Simulation summary

DFT-PBE gives rubidium graphite (space group P6/mmm) a unit-cell edge length a of 4.971 angstrom and a c-axis length of 5.794 angstrom.
DFT-PBE gives Ag1 Al1 (space group P-6m2) a mean atomic volume of 16.9 Å³ per atom. Experiment gives Ag1 Al1 (R-3m) a volume of 17.18 Å³/atom (diffraction).